Simulation summary

rVV10 predicts that Bi2In2Sb2Te9 in Cm has a calculated band gap of 0.00 eV.

PBEsol+D3 predicts that an atomically thin sheet of ε-InSe (3L) has a calculated band gap of 0.78 eV. In the lab, InSe (P-6m2) shows an optical gap of 2.84 eV (film, 1 layer, 300 K, photoluminescence).

DFT-r2SCAN gives a (010)-oriented film of Ag$_{2}$AlF$_{5}$ (thickness: approx. 14 Å, indexing: ordered cell, substitution: H for outermost F) a calculated band gap of 1.54 eV.

MS-PBEl gives the Ti$_{2}$NbIn(110) surface in Fm$\bar{3}$m (11.6 Å thick film) a calculated band gap of 0.00 eV.

BEEF-vdW gives the ZrRuNiIn(110) surface in F$\bar{4}$3m (4.5 Å thick film) a calculated band gap of 0.00 eV.

optB88-vdW gives Pd5Te in C2/m a calculated band gap of 0.00 eV. Measurements on Pd5Te (phase not stated) find a band gap of 0 eV (a metal, no gap).

DFT-HSE06 gives Sc$_{5}$ZrAu$_{4}$ in P4/mmm a calculated band gap of 0.00 eV.

DFT-HSE06 gives the (100) surface of VMoTaO6 in P-421m (4.8 Å film) a calculated band gap of 1.82 eV.